[HSE06+D3(BJ)] trigonal Cd1 O4 Zn3 (space group No. 156), neutral vacancy on the zinc sublattice (site 1 of 3), 32-atom cell: computed widest gap near the Fermi level = 0.767 eV, computed gap between filled and empty levels = 0.371 eV, net spin moment of the cell = 2 μB, largest spin moment on one atom = 0.533 μB [observed: Cd1 O4 Zn3 (alloy, P63mc): band gap 2.46 eV (film, near-band-edge luminescence)]
[DFT-r2SCAN] TiCoSi (space group P-62m), (10-10) surface, 10.4 Å film: density of states within about 0.2 eV of the Fermi level = 0.961 states/eV per atom
[optB86b-vdW] CaF2-type cobalt disilicide(111) slab, 12.3 Å film (remark: doubtful: it includes the strain energy of another functional's geometry): surface energy = 1.78 J/m2
[DFT-PBE] monoclinic Hf1 Si2 Ti1(010) slab (space group No. 11), 5.5 Å film: work function = 4.03 eV
[DFT-PBE] orthorhombic Co1 Ni1 Si4 (space group No. 59), gallium-for-silicon substitution (10-fold site), 1 in 16: density of states within about 0.4 eV of the Fermi level = 0.230 states/eV per atom
[DFT (LDA)] Ir3Ge7-type molybdenum antimonide, arsenic-for-antimony substitution (4-fold site), 7.14% As (remark: doubtful): density of states within about 0.4 eV of the Fermi level = 0.727 states/eV per atom
[DFT-PBEsol] Al6As2PSb3 (space group P31m), Se substituting for Sb, 16.7% Se: lattice constant a = 7.162 Å, lattice constant c = 6.756 Å, mean distance from the doped site to its 4 nearest neighbours = 2.551 Å, change in volume per atom = -1.581 %
[DFT (LDA)] MoP (space group P-6m2), (11-20) surface, 8.0 Å film: density of states within about 0.2 eV of the Fermi level = 0.928 states/eV per atom
[DFT-r2SCAN] alpha-hafnium(101̄0) slab, 16.6 Å film (remark: doubtful: it includes the strain energy of another functional's geometry): surface energy = 2.08 J/m2
[DFT-PBE] orthorhombic Co2 Fe5 (space group No. 69), zinc-for-cobalt substitution, 25% Zn: density of states within about 0.4 eV of the Fermi level = 0.903 states/eV per atom, spin polarisation near the Fermi level = -18.56 %, net spin moment of the cell = 29.01 μB, largest spin moment on one atom = 2.607 μB
[DFT-PBE] α-lithium aluminate(112̄0) slab, 5.7 Å film: electron affinity = 2.46 eV
[DFT-PBEsol] tetragonal cesium superoxide(001) slab, 7.1 Å film: density of states within about 0.2 eV of the Fermi level = 2.176 states/eV per atom
[DFT (LDA)] tetragonal Ga2 In1 P3(100) slab (space group No. 119), 5.9 Å film: ionization potential = 5.39 eV
[DFT-PBEsol] GeSi2N4 (space group P21/m), (010) surface, 7.4 Å film: ionization potential = 5.89 eV
[DFT-PBEsol] tetragonal silver indium sulfide(110) slab, 4.1 Å film: surface energy = 0.35 J/m2
[DFT-PBE] Al2MnCu (space group P4/mmm): lattice constant a = 2.805 Å, lattice constant c = 6.729 Å, density = 5.409 g/cm³, mean distance to the nearest neighbour = 2.597 Å, shortest distance between two atoms = 2.593 Å
[DFT-PBE] trigonal selenium (Se) (space group No. 152), neutral lithium in an interstitial position, under -1% of biaxial strain in the (0001) plane, 27-atom cell, from the pure elements (remark: doubtful: it includes the strain energy of another functional's geometry): formation energy = -0.47 eV
[DFT-PBE] Au5CuSn6 (space group P-3m1): lowest optical phonon at the zone centre (negative if imaginary) = 27.71 cm⁻¹
[DFT-PBEsol] rhombohedral Ge3 Si1 (space group No. 160), arsenic-for-silicon substitution, 1 in 7 (remark: doubtful): substitution energy = 0.51 eV
[DFT-PBEsol] MgNiH2 (space group P4/mmm), Zn substituting for Ni, under +1% of biaxial strain in the (001) plane (on the ordered crystal's own axes), 25% Zn: density of states within about 0.4 eV of the Fermi level = 0.178 states/eV per atom
[DFT-r2SCAN] monoclinic Al1 Ga1 In2 N4 (space group No. 6), neutral vacancy on the aluminum sublattice, 32-atom cell: net spin moment of the cell = 3 μB, largest spin moment on one atom = 0.546 μB
[BLYP] orthorhombic B1 C5 Li1 (space group No. 38), nickel-for-lithium substitution, 25% Ni: density of states within about 0.4 eV of the Fermi level = 0.113 states/eV per atom, spin polarisation near the Fermi level = -34.74 %, net spin moment of the cell = 0.598 μB, largest spin moment on one atom = 0.470 μB
[DFT-PBE] tetragonal Mg2 Zn1(101) slab (space group No. 139), 12.4 Å film (remark: doubtful): density of states within about 0.2 eV of the Fermi level = 0.422 states/eV per atom
[PBE0@PBE] cubic aluminum nitride (space group No. 216): computed band gap = 5.20 eV [observed: band gap 5.34 eV (zincblende)]